Simulation summary

formula  space group  method  volume [Å³ per atom]  observed
Y<sub>2</sub>MnFeO<sub>6</sub>  P2<sub>1</sub>/c  r2SCAN+U  11  -
orthorhombic silicon diphosphide  Pnma  r2SCAN+rVV10  21  SiP2 (Pa-3): volume 15.36 Å³/atom (diffraction)
ilmenite sodium antimonate  R-3  r²SCAN  13  volume 12.92 Å³/atom (diffraction)
AgTeO<sub>3</sub>  P2<sub>1</sub>/m  r²SCAN  14  -
K<sub>2</sub>Pb<sub>2</sub>Ge<sub>2</sub>O<sub>7</sub>  P-3  r²SCAN  18  -
scheelite-type hafnium orthosilicate  -  r²SCAN  10  HfSiO4 (I41/amd): volume 10.73 Å³/atom (diffraction)
Ce<sub>2</sub>MnN<sub>3</sub>  Immm  r²SCAN  14  volume 13.41 Å³/atom (diffraction)
Si2(CN2)N2  Aea2  r²SCAN  13  -
Ti5P3  P63/mcm  r²SCAN  14  -
NaBaP  P-62m  r2SCAN+rVV10  28  volume 28.37 Å³/atom (diffraction)
Cu<sub>2</sub>Mg<sub>11</sub>O<sub>13</sub>  C2/m  r²SCAN  9  -
chromium mononitride  P6<sub>3</sub>/mmc  r²SCAN  9  CrN (Fm-3m): volume 8.92 Å³/atom (diffraction)
HZO  P4/nbm  r²SCAN  11  -
Cd4Al6O12S  I-43m  r²SCAN  15  -
NH<sub>4</sub>V(NH<sub>3</sub>)O(PO<sub>4</sub>)  P2<sub>1</sub>  r2SCAN+U+rVV10  9  -
Rb<sub>2</sub>PtS<sub>2</sub>  Immm  r2SCAN+rVV10  26  volume 26.33 Å³/atom (diffraction)
Sr<sub>4</sub>GaTaO<sub>8</sub>  Cmmm  r²SCAN  14  -
HgCdSe<sub>2</sub>  Pmn2<sub>1</sub>  r2SCAN+rVV10  29  -
Al(OH)<sub>2</sub>I·2H<sub>2</sub>O  C2/c  r2SCAN+rVV10  12  volume 12.00 Å³/atom (296 K, diffraction)
CdGeAsP  Cc  r²SCAN  24  -
yttrium oxynitrate  Pcca  r2SCAN+rVV10  11  -
Nb<sub>5</sub>Pd<sub>4</sub>As<sub>4</sub>  I4/m  r²SCAN  16  volume 15.89 Å³/atom (diffraction)
As2Se2S  R3m  r2SCAN+rVV10  22  -
Sr3Mo2N6  Imm2  r²SCAN  16  -
Ge<sub>4</sub>TeSe<sub>3</sub>  Pmn2<sub>1</sub>  r2SCAN+rVV10  24  -
Ba<sub>5</sub>PN<sub>5</sub>  C2/m  r²SCAN  24  -
Ba3YScS6  R-3c  r2SCAN+rVV10  26  -
Sr<sub>3</sub>GdRhO<sub>6</sub>  R-3c  r²SCAN  14  -
barium magnesium orthosilicate  P6<sub>3</sub>  r²SCAN  15  -
Mo3Te2Se4  P-6m2  r2SCAN+rVV10  23  -
lithium orthoplumbate  Cmcm  r²SCAN  11  volume 10.99 Å³/atom (diffraction)
MgNiF<sub>4</sub>  I4<sub>1</sub>md  r2SCAN+U  11  -